When zinc-blende MgSe (space group F-43m) is calculated with HSE03, the computed band gap is 3.31 eV. Experiment gives MgSe (F-43m) a band gap of 4.05 eV (zinc blende, 300 K).

When Ba₃Mg₂Ta₃Sb₁₀ (space group Amm2, orthorhombic) is calculated with GGA-PBE, the crystallographic density Dx is 7.498 g cm⁻³, the mean nearest-neighbour distance is 2.965 angstrom, the unit-cell parameter a is 6.484 angstrom, the lattice constant b is 16.46 angstrom, the c-axis lattice parameter is 9.217 angstrom and the average distance from the Ta site to its first coordination shell is 3.180 angstrom.

When hexagonal zinc sulfide is calculated with GGA-PBE, the volume per atom is 20.2 Å3/atom. Measurements on it find a volume of 19.81 Å³/atom (diffraction).

When AuCu₃Sn₄ (space group P2/m, monoclinic) (+1.5% (001) biaxial strain) is calculated with GGA-PBEsol, the density of electronic states g(E) within roughly 0.2 eV on either side of the Fermi level is 0.330 states/eV per atom and the average of the two in-plane principal stresses (tension taken as positive) is 1.643 GPa.

We ran PBE+U on Tl₂CoP₂O₇ (space group P4̄2₁m, tetragonal) and found that its net magnetization is 0.00 μ_B/atom.

When MoSeTe (space group P6̄m2, hexagonal) is calculated with PBE+D3(BJ) (remark: doubtful), the one-third of the trace of the high-frequency dielectric tensor is 17.11 and the mean long-wavelength refractive index is 4.136.

We ran r²SCAN+D3(BJ) on Nb2W2S5TeSe2 (space group Pm) (+3.38% shear strain between [010] and [100]) and found that its mean nearest-neighbour distance is 2.467 angstrom, its shortest S nearest-neighbour distance is 2.403 angstrom and its longest center-to-vertex distance in the S coordination polyhedron is 2.447 angstrom.

We ran MACE-MPA-0 (machine-learned potential) on Ca4Mg7Zn (space group Amm2) (+1% biaxial strain in the (001) plane) and found that its volume per atom is 27.7 Å3/atom.

When bismuth selenobromide (space group Pnma, orthorhombic) is calculated with r²SCAN+D3(BJ), the CBM effective mass is 0.33 m0.

We ran r2SCAN meta-GGA on PbTi₂NbO₆ (space group P4/mmm, tetragonal) and found that its net magnetization is 0.28 μ_B/atom.

We ran rev-vdW-DF2 on Cd₂Bi₂Te₅ (space group P3̄m1, trigonal) (at the lattice parameters of Pb₂Bi₂Te₅) and found that its mean nearest-neighbour distance is 2.976 angstrom and its Cd-site bond length averaged over the 3 nearest neighbours is 2.757 angstrom.

When GaNbS₂Se₂ (space group P3m1, trigonal) is calculated with PBE+D3(BJ), the E_form is -0.58 eV per atom.

We ran GGA-PBEsol on ordered Si₀.₅Ge₀.₁₂₅Sn₀.₃₇₅ (space group Cmm2, orthorhombic) (+1.6% (001) biaxial strain) and found that its volume per atom is 25.7 Å3/atom.

When Sc2AlBN4 (space group Cm) (on the lattice of Ga2AlBN4) is calculated with rev-vdW-DF2 (remark: doubtful), the harmonic average of the effective mass of holes over crystal directions is 2.119 m0.

We ran MS2 on a sheet of CdH₂O₂ and found that its ionisation energy is 4.55 eV.

We ran DFT-LDA on Ga₂AlN₃ (space group Immm, orthorhombic) (uniaxial strain ∥ [100]: -2%) and found that its strain energy is 5.395 meV atom⁻¹ and its σ (uniaxial, tension positive) is -9.927 GPa.

We ran r2SCAN meta-GGA on CsCo2F5 (space group Imma) and found that its maximum local spin moment is 2.750 Bohr magnetons.

We ran GGA-PBE on HfTaSi (space group Ima2, orthorhombic) and found that its density of electronic states g(E) within roughly 0.2 eV on either side of the Fermi level is 0.533 states/eV per atom.

We ran GGA-PBE on LiAgGeS₃ (space group P2₁, monoclinic) and found that its CBM effective mass is 0.32 m0.

When HfZr3O8 (space group Amm2) (+2.25% uniaxial strain along [010]) is calculated with CHGNet 0.3.0+D3(BJ) (machine-learned potential), the volume per atom is 11.4 Å3/atom.

When thorium dodecaboride (space group Fm3̄m, cubic) is calculated with WC, the density of electronic states g(E) within roughly 0.4 eV on either side of the Fermi level is 0.132 states/eV per atom.

We ran DFT-LDA on Ga₅PAs₂Sb₂ (space group Cm, monoclinic) and found that its E_form is -0.25 eV per atom.

We ran MACE-MPA-0 (machine-learned potential) on Zr₂Cd (space group I4/mmm, tetragonal) and found that its volume per atom is 22.5 Å3/atom.

When a sheet of MoSSe (-1% biaxial strain in its plane) is calculated with Stillinger-Weber (force field), the softest optical mode frequency at q = 0 (negative if unstable) is 134.5 cm^-1.

When SnGeSiO₆ (space group P2, monoclinic) is calculated with SevenNet-l3i5 (machine-learned potential) (remark: without LO-TO splitting), the highest-frequency Γ mode without LO–TO splitting is 1060 cm^-1.

When gallium antimonide-I is calculated with GGA-PBE (remark: doubtful: the gap is so narrow that the bands may be crossed or inverted), the computed lowest direct bandgap is 0.059 eV. When it is measured, the band gap is 0.72 eV (sphalerite, at Γ).

When Hf₆TaNbC₈ (space group C2/m, monoclinic) (-3% (001) biaxial strain) is calculated with SevenNet-0 (machine-learned potential), the strain energy is 31.91 meV atom⁻¹ and the average of the two in-plane principal stresses (tension taken as positive) is -14.32 GPa.

When CrRuCl₆ (space group R3, rhombohedral) is calculated with r2SCAN meta-GGA, the computed band gap is 0.00 eV.

We ran rev-vdW-DF2 on WMo₂ReS₈ (space group Pmm2, orthorhombic) (uniaxial strain ∥ [010]: +2.4%) and found that its longest center-to-vertex distance in the W coordination polyhedron is 2.413 angstrom and its average strain perpendicular to the loading direction is -0.126 %.

We ran r2SCAN meta-GGA on Hf₂Ge (space group I4/mcm, tetragonal) (+3% biaxial strain in (100), no Poisson relaxation) and found that its computed band gap is 0.00 eV. Experimentally, unstrained Hf2Ge (I4/mcm) has a band gap of 0 eV (metallic, no gap).

When EuZn2Ge2 (space group I4/mmm) (at 0.5 GPa) is calculated with GGA-PBE, the volume per atom is 19.9 Å3/atom.

We ran GGA-PBEsol on In2Al2As3Bi (space group Pm) (remark: without LO-TO splitting) and found that its highest-frequency Γ mode without LO–TO splitting is 348 cm^-1.